Simulation summary

| formula | symmetry | theory | result | experiment |
|---|---|---|---|---|
| hercynite (iron(II) aluminate) | - | DFT (r2SCAN) | mean atomic volume 9.6 Å^3/atom | volume 9.69 Å³/atom (diffraction) |
| Cs18Cu5O6Te6 | P-1 | DFT (r2SCAN) | mass density 4.13 g cm⁻³; E_hull (compound itself excluded from the hull) 29 meV atom⁻¹; cohesion energy 2.93 eV atom⁻¹ | - |
| tetragonal IrPdPt7Pb | I4/mmm, No. 139 | DFT (r2SCAN) | G 62 GPa; elastic modulus 169 GPa | - |
| rhombohedral K2Ni(CO3)2 | R-3m, No. 166 | DFT (r2SCAN) | heat of formation -1.66 eV atom⁻¹ | - |